DFT results

[HSE06] Mn0.25Pb0.75Se (Fm-3m), random-alloy phase: calculated band gap = 0.9 eV
[HSE06] GeSe0.896S0.104 (Pnma), random-alloy phase: calculated band gap = 1.4 eV
[HSE06] La1.5Bi0.5O2Te (I4/mmm), random-alloy phase: calculated band gap = 2.2 eV
[HSE06] Gd0.875Y0.125TiO3 (Pnma), random-alloy phase: calculated band gap = 2.1 eV
[r2SCAN] zirconium digermanide (Cmcm): calculated band gap = 0.0 eV; vs experiment: band gap = 0 eV (oC12 (ZrSi2), a metal, no gap)
[HSE06] CuGa0.767Sc0.233O2 (R-3m), random-alloy phase: calculated band gap = 2.7 eV
[HSE06] La1.5Gd0.5CuO4 (I4/mmm), random-alloy phase: calculated band gap = 2.3 eV
[r2SCAN] AgGa3As2Se2 (P-4m2): calculated band gap = 0.5 eV
[HSE06] GdSc0.875Al0.125O3 (Pnma), random-alloy phase: calculated band gap = 6.2 eV
[HSE06] CuIn0.625Al0.375S2 (I-42d), random-alloy phase: calculated band gap = 1.8 eV
[HSE06] CdS0.743Te0.257 (F-43m), random-alloy phase: calculated band gap = 1.7 eV
[HSE06] Cu0.5Ni0.5Nb2O6 (Pbcn), random-alloy phase: calculated band gap = 3.3 eV
[HSE06] LaV0.75Cr0.25O3 (Pnma), random alloy: calculated band gap = 2.7 eV
[r²SCAN+rVV10] NaZn2(SO3)2(OH)·H2O (P-1): calculated band gap = 5.1 eV
[HSE06] Mo0.238Zr0.762S2 (P-3m1), random-alloy phase: calculated band gap = 0.7 eV
[HSE06] CdGeAsP (I-42d), random alloy: calculated band gap = 1.1 eV
[HSE06] Sn0.756Ge0.244 (Fd-3m), random-alloy phase: calculated band gap = 0.0 eV
[HSE06] As0.125Sc3.875C3 (I-43d), random-alloy phase: calculated band gap = 1.1 eV
[r²SCAN+rVV10] VTe (P4/nmm): calculated band gap = 0.2 eV
[r²SCAN+U] orthorhombic lanthanum titanium trioxide: calculated band gap = 1.1 eV; vs experiment: band gap = 0.2 eV (300 K, optical conductivity)
[HSE06] Mn0.833Ni2.167V2O8 (Cmce), random-alloy phase: calculated band gap = 2.9 eV
[HSE06] Ba2Sn0.111Zr0.889O4 (I4/mmm), random-alloy phase: calculated band gap = 4.8 eV
[HSE06] Sr0.369Ba0.631O (Fm-3m), random-alloy phase: calculated band gap = 3.7 eV
[r2SCAN] Zr8ON2 (C2/m): calculated band gap = 0.0 eV